crystal  symmetry  case  functional  remark  result  lab value
Si3Ge2Sn  Imm2, no. 44  neutral V_Ge (next to 2 Ge and 2 Si), 30-atom cell, chemical potentials of the pure elements  SevenNet-l3i5 (machine-learned potential)  -  E_form 1.10 eV  -
wulfenite (lead(II) molybdate)  -  (001) face, 12.3 Å thick film  DFT (PBE)  -  computed smallest direct gap 2.867 eV  -
InGa3Al4N8  P1, no. 1  -  DFT (PBE)  -  density ρ 4.836 g/cm^3; mean NN distance 1.929 Å; lattice parameter a 6.116 Å; unit cell dimension b 6.130 Å; unit cell dimension c 6.435 Å; mean Ga–neighbor distance (4 nearest neighbors) 1.977 Å  -
ordered In0.5Ga0.5P(110)  Pmn21, no. 31  3.6 Å thick film  PBE+D3(BJ)  -  computed smallest direct gap 0.432 eV  bulk In0.5Ga0.5P (alloy, F-43m): band gap = 1.9 eV (295 K)
NiTi2(111)  Fm-3m, no. 225  16.9 Å thick film  MEAM (force field)  -  surface energy 2.43 J m-2  -
BaMgSi  P4/nmm  -  PET-OMAD-S (machine-learned potential)  -  formation energy -0.41 eV per atom  -
TiO2(B)  C2/m  -  LAK  doubtful: it includes the strain energy of another functional's geometry  formation energy -3.42 eV per atom  TiO2 (phase not stated): formation enthalpy = -944 kJ/mol (298 K)
Ge3Si4  Imm2, no. 44  -  DFT (PBEsol)  -  computed maximum gap around the Fermi energy 0.239 eV; computed HOMO-LUMO gap 0.239 eV  -
L12 AgPt3  Pm-3m  Au substituting for Ag, 1 in 8  DFT (PBEsol)  -  near-Fermi-level density of states (DOS, window half-width ≈ 0.4 eV) 0.927 states/eV per atom  -
HfZrSe2Te2  P2/m, no. 10  -  PBE+D3(BJ)  -  near-Fermi-level density of states (DOS, window half-width ≈ 0.2 eV) 0.212 states/eV per atom  -
TaWMo2  Fm-3m  -  EAM (force field)  -  volume per atom 16.3 Å³/atom  -
Mg4Ta2Se9  P-3c1, no. 165  -  HSE06@PBE  -  computed maximum gap around the Fermi energy 1.336 eV; computed HOMO-LUMO gap 1.336 eV  -
HfSn3S2Se6  P3m1  P substituting for Se (site 3 of 6), 1 in 18  vdW-DF-C09  -  computed HOMO-LUMO gap 0.000 eV  -
B2 nickel monoaluminide  -  neutral Al_Ni, periodic cell with 32 atoms  DFT (PBEsol)  -  near-Fermi-level density of states (DOS, window half-width ≈ 0.4 eV) 0.365 states/eV per atom  -
Al4PSbAs2  Pm, no. 6  -  PBE+D3(BJ)  -  bulk elastic modulus 70 GPa  -
Sn2SeS3  P-3m1  sheet, 3 layers  RPBE+D3  -  electron affinity (EA) 5.08 eV  -
zinc-blende gallium bismuthide(110)  -  9.1 Å thick film  DFT (PBE)  -  mean NN distance 2.779 Å; geometric slab thickness excluding atomic radii 7.459 Å; shortest nearest-neighbor distance 2.770 Å  -
Si2CGe(11-20)  P3m1, no. 156  6.8 Å thick film  DFT (PBE)  -  electron affinity (EA) 4.41 eV  -
Sc3In2AlN6  C2/m, no. 12  -  PET-MAD-S 1.6 (machine-learned potential)  -  formation energy -1.28 eV per atom  -
ordered Sn0.5Si0.5C  P63mc, no. 186  -  MACE-MPA-0+D3(BJ) (machine-learned potential)  -  volume per atom 13.2 Å³/atom  -
W3MoS2Se6  P3m1, no. 156  neutral V_Se (site 6 of 6), periodic cell with 36 atoms  PBE+D3(BJ)  -  computed maximum gap around the Fermi energy 0.321 eV; computed HOMO-LUMO gap 0.321 eV  -
rock-salt barium monoxide  Fm-3m, no. 225  neutral V_O, periodic cell with 32 atoms  DFT (r2SCAN)  -  mean outward relaxation of the nearest neighbours around the defect 0.117 Å; displacement d_max of the most displaced host atom 0.117 Å  -
NiHfO3  R-3, no. 148  -  DFT (r2SCAN)  -  Debye characteristic temperature from elastic data 446.1 K  -
Rb5H4Cl(001)  I4/mmm, no. 139  6.2 Å thick film  PBE+D3(BJ)  -  electron affinity (EA) 0.69 eV  -
Zn3SiSe  P3m1, no. 156  freestanding sheet, 1-layer slab  DFT (LDA)  -  energy of cleavage 0.46 J m-2  -
Sc2InGaO6  R3, no. 146  -  RPBE  -  m_e* 0.51 m_0  -
zinc telluride (ZnTe)  -  (110) face, 8.7 Å thick film  PBE0@PBE  -  computed band-gap energy 3.26 eV  bulk ZnTe (sphalerite, F-43m): band gap = 2.2 eV
beta-silicon nitride  -  Ga_Si, 1 out of 12  RPBE  doubtful: it includes the strain energy of another functional's geometry  energy of substitution 3.54 eV  -
cubic perovskite RbMgF3  Pm-3m  neutral Mg vacancy, 35-atom cell  DFT (PBE)  -  mean outward relaxation of the nearest neighbours around the defect 0.257 Å; displacement d_max of the most displaced host atom 0.258 Å  -
HfZr2CN2  Imm2, no. 44  -  DFT (PBE)  doubtful: it includes the strain energy of another functional's geometry  formation energy -1.62 eV per atom  -
Bi2Se  I41/amd, no. 141  C_Se, 1 out of 8  DFT (PBEsol)  -  lattice parameter a 8.113 Å; unit cell dimension c 5.519 Å; mean distance between the dopant and its 4 nearest neighbours 2.338 Å; change in average atomic volume -3.197 %  -
MoCoSi(110)  F-43m, no. 216  5.9 Å thick film  DFT (PBE)  -  surface energy 2.00 J m-2  -